{"compound": "orthorhombic WTe2", "system": "uniaxially strained by -2% along [010]", "method": "PBE+D3(BJ)", "lattice parameter along the a axis [angstrom]": 3.499, "cell length b [angstrom]": 6.138, "unit cell dimension c [angstrom]": 13.77, "density ρ [g/cm³]": 9.862, "⟨dNN⟩ [angstrom]": 2.743, "d_min(W–first shell) [angstrom]": 2.721, "measured": "WTe2 (orthorhombic Td, Pmn21): a = 3.496, b = 6.282, c = 14.073 Å (earlier experimental lattice parameter, on the paper's own axes); unstrained WTe2 (Pmn21): density 9.43 g/cm³"}
{"compound": "wurtzite GaN", "space_group": "P63mc", "system": "+4.5% biaxial strain in the (0001) plane", "method": "DFT-PBE", "lattice parameter along the a axis [angstrom]": 3.364, "unit cell dimension c [angstrom]": 5.143, "density ρ [g/cm³]": 5.517, "⟨dNN⟩ [angstrom]": 1.982, "d_min(N–first shell) [angstrom]": 1.982, "longest N–X distance (X = first-shell neighbor) [angstrom]": 2.030, "measured": "unstrained GaN (hexagonal, P63mc): density 6.1 g/cm³ (293 K); unstrained GaN (wurtzite, P63mc): a = 3.189, c = 5.186 Å (298 K)"}
{"compound": "TiTaC", "space_group": "Imma", "system": "under biaxial strain of +0.75% in the (001) plane", "method": "DFT-PBEsol", "lattice parameter along the a axis [angstrom]": 6.183, "cell length b [angstrom]": 6.224, "unit cell dimension c [angstrom]": 8.235, "density ρ [g/cm³]": 10.10, "⟨dNN⟩ [angstrom]": 2.108, "d_min(Ti–first shell) [angstrom]": 2.104}
{"compound": "HfZrTi2Si4", "space_group": "Pmmm", "system": "pressure: 20 GPa", "method": "DFT-r2SCAN", "lattice parameter along the a axis [angstrom]": 3.655, "cell length b [angstrom]": 4.155, "unit cell dimension c [angstrom]": 7.469, "density ρ [g/cm³]": 6.993, "⟨dNN⟩ [angstrom]": 2.577, "d_min(Ti–first shell) [angstrom]": 2.541}
{"compound": "WVS4", "system": "sheet", "method": "DFT-PBEsol", "lattice parameter along the a axis [angstrom]": 3.143, "cell length b [angstrom]": 5.456, "⟨dNN⟩ [angstrom]": 2.348, "distance between the outermost atomic planes [angstrom]": 3.043, "d_min(W–first shell) [angstrom]": 2.376, "longest W–X distance (X = first-shell neighbor) [angstrom]": 2.390}
{"compound": "CsPtCoF5", "space_group": "Imma", "method": "PBE+U", "lattice parameter along the a axis [angstrom]": 6.802, "cell length b [angstrom]": 7.647, "unit cell dimension c [angstrom]": 10.73}
{"compound": "Ga2AsN", "space_group": "Cm", "method": "DFT-PBEsol", "lattice parameter along the a axis [angstrom]": 6.218, "cell length b [angstrom]": 10.68, "unit cell dimension c [angstrom]": 5.832, "density ρ [g/cm³]": 5.872, "⟨dNN⟩ [angstrom]": 2.085, "conventional-cell β [°]": 90.08}
{"compound": "Ga3PAs2", "space_group": "P3m1", "system": "-0.75% biaxial strain in the (0001) plane", "method": "DFT-PBE", "lattice parameter along the a axis [angstrom]": 3.975, "unit cell dimension c [angstrom]": 9.841, "density ρ [g/cm³]": 4.808, "⟨dNN⟩ [angstrom]": 2.425, "d_min(Ga–first shell) [angstrom]": 2.387, "longest Ga–X distance (X = first-shell neighbor) [angstrom]": 2.485}
{"compound": "TiNbO4", "space_group": "P-4m2", "method": "DFT-PBEsol", "lattice parameter along the a axis [angstrom]": 3.448, "unit cell dimension c [angstrom]": 5.075, "density ρ [g/cm³]": 5.636, "⟨dNN⟩ [angstrom]": 1.959, "d_min(Ti–first shell) [angstrom]": 1.960, "longest Ti–X distance (X = first-shell neighbor) [angstrom]": 1.960}
{"compound": "LaGdB12", "space_group": "Fm-3m", "method": "DFT-PBEsol", "lattice parameter along the a axis [angstrom]": 8.221, "density ρ [g/cm³]": 5.091, "⟨dNN⟩ [angstrom]": 1.836, "d_min(B–first shell) [angstrom]": 1.638, "longest B–X distance (X = first-shell neighbor) [angstrom]": 1.748}
{"compound": "CaMnAsBi", "space_group": "I4/mmm", "system": "+4.5% biaxial strain in the (001) plane", "method": "DFT-PBE", "lattice parameter along the a axis [angstrom]": 4.530, "unit cell dimension c [angstrom]": 20.18, "density ρ [g/cm³]": 6.076, "⟨dNN⟩ [angstrom]": 2.932, "d_min(Ca–first shell) [angstrom]": 3.353, "longest Ca–X distance (X = first-shell neighbor) [angstrom]": 3.429}
{"compound": "cotunnite (PbCl2)", "system": "under biaxial strain of +1.5% in the (001) plane", "method": "DFT-r2SCAN", "lattice parameter along the a axis [angstrom]": 7.774, "cell length b [angstrom]": 4.618, "unit cell dimension c [angstrom]": 9.044, "density ρ [g/cm³]": 5.689, "⟨dNN⟩ [angstrom]": 2.843, "d_min(Pb–first shell) [angstrom]": 2.811, "measured": "PbCl2 (Pnma): a = 7.608, b = 4.525, c = 9.03 Å (on the paper's own axes); unstrained PbCl2 (cotunnite, Pnma): density 5.85 g/cm³"}